Computed values

Formula & Space group & System & lab value & Method & Remark & Result \\
\hline
SrNi2P2 & I4/mmm & (100) surface, 3.9 Å film & - & r²SCAN & - & average nearest-neighbor distance 2.301 Å; slab thickness d between the centres of the outermost atoms 2.847 Å; shortest interatomic distance 2.141 Å \\
ScPtPd2 & P4/mmm & neutral Pt vacancy, calculated in a cell of 32 atoms & - & GGA-PBEsol & - & average DOS within approximately ±0.4 eV of the Fermi level 0.670 states/eV per atom \\
Sr2RuCuO6 & I4/m & - & - & r²SCAN & doubtful: it relaxed to a cell whose proportions differ from the given one's by over 8% & cell volume per atom 11.9 Å³/atom \\
(010)-oriented TiSn2 surface & Fddd & 7.3 Å thin film & - & r²SCAN & - & E_surf 0.95 J m-2 \\
(001)-oriented AgAl surface & P21/m & 19.9 Å thin film & - & GGA-PBEsol & - & E_surf 1.13 J m-2 \\
wolframite-type MgMoO4 & - & P substitutional on O (next to 1 Mg and 2 Mo), x_P = 6.25% & MgMoO4 (C2/m): optical gap 4.97 eV (the energy at which the edge's Urbach tails converge, from 100 to 500 K, by optical absorption, on a single crystal) & HSE & doubtful & calculated largest Eg near the Fermi energy 1.607 eV \\
LaScSe2 & R-3m & (11-20) surface, 11.9 Å film & - & HSE & - & work function Φ 2.53 eV \\
CsRbAuP & Ama2 & - & - & GGA-PBEsol & - & cell volume per atom 31.9 Å³/atom \\